Calculated properties

Crystal; Symmetry; Case; Theory; Remark; Magnetic moment [μB/atom]; experiment
LiCrSiO4; Pnma; -; DFT-r2SCAN; -; 0.43; -
cubic perovskite lanthanum cobalt oxide; -; external pressure of 2.5 GPa; HSEsol; doubtful; 0.00; "LaCoO3 (perovskite, pseudocubic): saturation moment per atom 0.7 μB (10 K, per Co, at 25 kOe in plane; epitaxial film, tensile-strained on SrTiO3/Si(100), SQUID magnetometry)"
V2Mo2SSe7; P3m1; on the lattice of Nb2Mo2SSe7; DFT-PBE; -; 0.14; -
MnP-type FeP; Pnma; -3% biaxial strain in the (010) plane; DFT-PBE; -; 0.00; -
Mn2AlC2; Cmmm; -; DFT-r2SCAN; -; 0.81; -
Fe₃NiB₂; Fmm2; +2% biaxial strain parallel to (001), zero out-of-plane strain; DFT-PBEsol; -; 1.00; -
FePtNi₆; P4/mmm; strained +2.25% in shear between [100] and [001]; DFT-r2SCAN; -; 0.97; -
SrFeCO₂; P4/mmm; -1.5% uniaxial deformation along [001]; DFT-PBEsol; -; 0.34; -
Ag₂CoSnS₄; Fmm2; -; SCAN; -; 0.00; -
MnFe2Ni9; Cmmm; +0.8% biaxial strain in the (001) plane; DFT (LDA); -; 1.16; -
Fe₂PtPd; Pmmm; fixed Fe₂PtNi cell; DFT-PBE; -; 1.57; -
CaNiV₃O₁₀; P-1; -; PBE+U; -; 0.20; -
MnCoPdNi; Pmmm; -1% biaxial strain in the (100) plane; DFT-r2SCAN; -; 1.69; -
alpha-MoCl3; C2/m; -3.6% biaxial strain in the (001) plane, other dimensions held; HSE06@PBE; -; 0.00; -
Co₂TlSe₂; I4/mmm; -; DFT-PBE; -; 0.35; -
Sc₂OsCo₂Ga₁₀; P4/mbm; -; DFT-PBE; -; 0.00; -
MnFe2PtNi12; R-3m; -; optB88-vdW; -; 0.98; -
Co₃Fe; Pm-3m; -; DFT-r2SCAN; -; 2.04; -
Co₂InSn; P4mm; external pressure of 4 GPa; DFT-r2SCAN; -; 0.63; -
PtMn; P4/mmm; -; DFT (LDA); not the ground state; 2.16; -
Pb₂ZrRuO₆; P4/mmm; -; DFT-HSE06; -; 0.21; -
CuInF4; R-3m; -; DFT-PBE; -; 0.02; -
PtCo₃SiS₂; R-3m; external pressure of 10 GPa; RPBE; -; 0.25; -
La₂RuAlO₆; P4/mmm; -; DFT-PBE; doubtful; 0.06; -
Mo₂SbTe₃; P3m1; fixed Bi₂SbTe₃ cell; PBE+D3(BJ); -; 0.02; -
TiTaO₄; P-42₁m; (001) in-plane biaxial strain of -0.75%; DFT-PBEsol; -; 0.15; -
Ce2YScO6; P3m1; at 6 GPa; LAK; -; 0.20; -
CrVO4-type PVO₄; Cmcm; -1.2% uniaxial deformation along [100]; DFT-r2SCAN; not the ground state; 0.33; -
manganese(II) telluride (MnTe); P6₃/mmc; strained +2.25% in shear between [11-20] and [0001]; DFT-PBEsol; -; 0.00; -
stannite copper manganese tin sulfide; I-42m; (110) in-plane biaxial strain of +2%; DFT-PBEsol; -; 0.61; unstrained Cu2MnSnS4 (I-42m): saturation moment per atom 0.5875 μB (in a saturating field, 1.4 K, vibrating-sample magnetometry)
A15 Cr₃Ge; -; fixed Cr₃Si cell; DFT-PBEsol; -; 0.00; -
FePtNi; P3m1; (0001) in-plane biaxial strain of -0.5%; DFT-PBEsol; -; 1.25; -